r²SCAN+rVV10 predicts that In5Ga2Bi2 (Cmce) has a volume of 26.0 Å³/atom.
r²SCAN+rVV10 predicts that chromium sulfide bromide (Pmmn) has a volume of 22.2 Å³/atom.
r²SCAN gives EuRh2Si2 (I4/mmm) a volume of 17.1 Å³/atom.
r²SCAN predicts that Ag4Au3In (C2/m) has a volume of 17.9 Å³/atom.
r²SCAN gives Ba2ScSnO6 (Fm-3m) a volume of 14.4 Å³/atom.
r²SCAN gives TiTa2Mn (P4/mmm) a volume of 15.8 Å³/atom.
r²SCAN gives W2Rh5Pt5 (C2/m) a volume of 14.6 Å³/atom.
In experiments on TiPdGe (P-62m), the volume is 15.52 Å³/atom (293 K, diffraction). r²SCAN gives TiPdGe (Pnma) a volume of 15.5 Å³/atom.
r²SCAN+rVV10 predicts that BiMnSe2Br (C2/m) has a volume of 25.6 Å³/atom.
r²SCAN predicts that ordered Hf0.5Zr0.5AuGe2 (P4mm) has a volume of 18.0 Å³/atom.
r²SCAN predicts that Sr2Ca3Pt2 (C2/m) has a volume of 31.4 Å³/atom.
r²SCAN+U gives Sr2Fe(BO3)2 (C2/m) a volume of 11.6 Å³/atom.